Computed values

formula  symmetry  case  functional  remark  result  experimental value
Co₂AgNi₅  P2  +1.5% (001) biaxial strain, out-of-plane dimension fixed  PET-OMat-S (machine-learned potential)  -  energy difference ΔE with respect to the unstrained lattice 6.583 meV per atom; average in-plane stress (σ_xx + σ_yy)/2 (tensile > 0) 5.780 GPa  -
ordered Hf₀.₇₅Zr₀.₂₅Fe₂  R3m  -  DFT-r2SCAN  -  mass density 10.19 g/cm³; mean nearest-neighbour (NN) spacing 2.629 Å; lattice parameter a 4.983 Å; c-axis length 24.41 Å; mean Zr-site bond distance (CN = 16) 2.958 Å  -
CrNi₃S₄  P4̄3m  -  PET-OMat-S (machine-learned potential)  -  lowest zone-center optical phonon frequency (negative if imaginary) 123.5 cm-1  -
ordered AlP₀.₂₅As₀.₇₅  Amm2  -  rSCAN  -  V/N 22.3 Å^3/atom  -
NiBiF₅  C2/c  ↑↑↓↓ spin order  DFT-PBEsol  -  mean nearest-neighbour (NN) spacing 2.015 Å  -
ZrIr  Pmma  -  DFT-r2SCAN  -  mass density 13.18 g/cm³; mean nearest-neighbour (NN) spacing 2.809 Å; lattice parameter a 4.660 Å; unit cell dimension b 3.062 Å; c-axis length 5.005 Å; mean Zr-site bond distance (CN = 12) 2.970 Å  -
Cd₂Zr₃O₈  C2/m  -  DFT-r2SCAN  -  V/N 14.3 Å^3/atom  -
6H-zinc sulfide  -  (101̄0) biaxial strain, ε = -2%  Stillinger-Weber (force field)  -  V/N 19.5 Å^3/atom  unstrained ZnS (16-layer polytype, P63mc): volume 19.78 Å³/atom (diffraction)
Ca₅P₈  C2/m  (001) biaxial strain, ε = +2%  SevenNet-0 (machine-learned potential)  -  V/N 23.1 Å^3/atom  -
VIrCoSn  F-43m  -  DFT-PBEsol  -  mass density 12.12 g/cm³; mean nearest-neighbour (NN) spacing 2.656 Å; lattice parameter a 6.133 Å; mean V-site bond distance (CN = 8) 2.656 Å  -
SbInPAs  R3m  at 1 GPa  DFT-HSE06  -  calculated band-gap energy 0.00 eV  -
AlSr₂NbO₆  P4/mmm  -  DFT-r2SCAN  -  V/N 12.0 Å^3/atom  -
ordered LaP₀.₂Sb₀.₈  I4/mmm  (001) biaxial strain, ε = +1.2%  GAM  -  V/N 35.8 Å^3/atom  -
C8H7ClO2Ru  P-1  -  DFT (LDA)  doubtful  hole conductivity effective mass (directional harmonic mean) 7.845 m₀  -
Al6MoO12  R-3  -  DFT-r2SCAN  doubtful  CBM effective mass 6.67 m₀  -
Pt10CdIn  Cmmm  +0.8% biaxial strain in the (001) plane  DFT-PBEsol  -  calculated band-gap energy 0.00 eV  -